Simulation summary

With SevenNet-l3i5 (machine-learned potential), we obtain for AgBiOSe (P4/nmm) an enthalpy of formation of -0.64 eV per atom.

Calculations on ScRh4Al3 (Pmmm) (on the lattice of ScRh4Ga3) with r2SCAN meta-GGA yield a calculated bandgap energy of 0.00 eV.

Calculations on TiPtIn intermetallic (P63/mmc) with PET-MAD-S 1.6 (machine-learned potential) (remark: without LO-TO splitting) yield a highest-frequency Γ mode without LO–TO splitting of 241 cm⁻¹.

Calculations on LiHg2TlTe4 (P1) with PBE0-1/3 (remark: doubtful: it includes the strain energy of another functional's geometry) yield a relative energy vs. I-42m ordering of 4.142 meV atom⁻¹.

Calculations on Na4Y2ScInSe8 (C2/m) with HSE06 hybrid DFT yield a calculated lowest direct band-gap energy E_dir of 1.354 eV.

Experiment gives NbRh (P4/mmm) a volume of 15.38 Å³/atom (diffraction). Calculations on NbRh intermetallic (P4/mmm) with TM yield a volume per atom of 15.5 Å³ per atom.

With DFT (PBEsol), we obtain for Zr3Se (zirconium selenide) (Cmcm) a θD^el of 332.7 K.

With r2SCAN meta-GGA, we obtain for Hf2IrPtCu2Al2 (P4mm) a volume per atom of 15.6 Å³ per atom.

Calculations on GaS (R-3m) with r2SCAN meta-GGA (remark: doubtful) yield an electron effective mass m* of 0.54 m_e.

In experiments on SrMnBi2 (I4/mmm), the ordered moment is 3.75 μB (for Mn, at 10 K, by neutron diffraction, on a single crystal). With N12, we obtain for SrMnBi2 intermetallic (I-4m2) (3 GPa) a highest spin moment of any atom of 3.309 μB.

With DFT (PBEsol), we obtain for Cu2Cr3TaS8 (R-3m) (spins parallel) a near-Fermi-level density of states (DOS, window half-width ≈ 0.4 eV) of 0.313 states/eV per atom, a spin polarization ratio near the Fermi energy of 23.90 % and a highest spin moment of any atom of 2.457 μB.

With rSCAN, we obtain for LiCa2AgCl6 (lithium calcium silver chloride) (R3) (under biaxial strain of +2% in the (0001) plane) (remark: doubtful) a directionally averaged hole effective mass (harmonic mean) of 3.465 m_e.

Calculations on Ta3Ti3WIr5 intermetallic (Cmm2) with HSE06 hybrid DFT yield a volume per atom of 15.4 Å³ per atom.

With HSE06 hybrid DFT, we obtain for SrCaSnGeSe4 (P2/m) (remark: doubtful: the cells may differ in a second way, such as a distortion that only some of them made, so their differences needn't come from the stated change) a calculated bandgap energy of 1.37 eV.

With HSE06+D3, we obtain for C8H10N14O4 (P-1) (under biaxial strain of +1% in the (001) plane) a longest H–X distance (X = first-shell neighbor) of 1.084 Å.

Calculations on BaHSI (P63mc) with DFT-LDA (remark: doubtful) yield a directionally averaged hole effective mass (harmonic mean) of 2.479 m_e.

With BEEF-vdW, we obtain for Zr2SnSSe5 (Cm) (under biaxial strain of +1.6% in the (001) plane) a volume per atom of 29.2 Å³ per atom.

Calculations on ordered Sr0.8Ca0.2S (I4/mmm) with WC (remark: without LO-TO splitting) yield a highest-frequency Γ mode without LO–TO splitting of 291 cm⁻¹.

Calculations on LaAu2AlO4 (lanthanum gold aluminum oxide) (C2/m) with SevenNet-l3i5 (machine-learned potential) yield an enthalpy of formation of -1.88 eV per atom.

Calculations on CdIn2SiO6 (R3) (R3 site ordering, fraction of unlike pairs = 62%) with r2SCAN meta-GGA yield an enthalpy of formation of -1.96 eV per atom.

With DFT (PBEsol), we obtain for LiCrS2 (lithium chromium sulfide) (C2/m) (3 GPa) a magnetic moment per atom of 0.00 μB/atom.

With HSE06 hybrid DFT, we obtain for Y2Mn3NiSi4 (P-4m2) a calculated bandgap energy of 0.00 eV.

With DFT (PBEsol), we obtain for Ta2Mn3Al intermetallic (Cmmm) a longest Al–X distance (X = first-shell neighbor) of 3.031 Å.

Calculations on Ba3Y2MoO9 (barium yttrium molybdenum oxide) (P-3m1) with PET-OMat-S (machine-learned potential) yield a bulk elastic modulus of 115 GPa.

Experiment gives ZnGeAs2 (I-42d) at ambient pressure a volume of 22.40 Å³/atom (diffraction). With r2SCAN meta-GGA, we obtain for chalcopyrite zinc germanium arsenide (I-42d) (1 GPa) a volume per atom of 22.2 Å³ per atom.

Calculations on post-perovskite CaPtO3 ([100]–[010] shear strain: +2.25%) with r2SCAN meta-GGA yield a calculated lowest direct band-gap energy E_dir of 1.664 eV.

Calculations on Hf4VCrN4 (hafnium vanadium chromium nitride) (Cm) with DFT (PBEsol) yield an enthalpy of formation of -1.44 eV per atom.

With MACE-MPA-0 (machine-learned potential), we obtain for PdNi6Au2In3 intermetallic (P3m1) a volume per atom of 14.9 Å³ per atom.

Calculations on YZrNO2 (I212121) with DFT (PBEsol) yield a directionally averaged hole effective mass (harmonic mean) of 1.026 m_e.

Calculations on Nb4SO7 (R3) with DFT (PBEsol) yield a calculated bandgap energy of 0.00 eV.

With HSE06 hybrid DFT, we obtain for YbI2 (Pnnm) (+3.6% shear strain between [001] and [100]) (remark: doubtful: two programs disagree under PBEsol; 4f levels left out) a calculated lowest direct band-gap energy E_dir of 4.644 eV.

With r2SCAN meta-GGA, we obtain for ordered Sn0.5Si0.5O2 (P312) (under biaxial strain of +1.5% in the (0001) plane) a strain energy Es of 3.854 meV atom⁻¹ and an average in-plane normal stress (+ tensile, − compressive) of 2.311 GPa.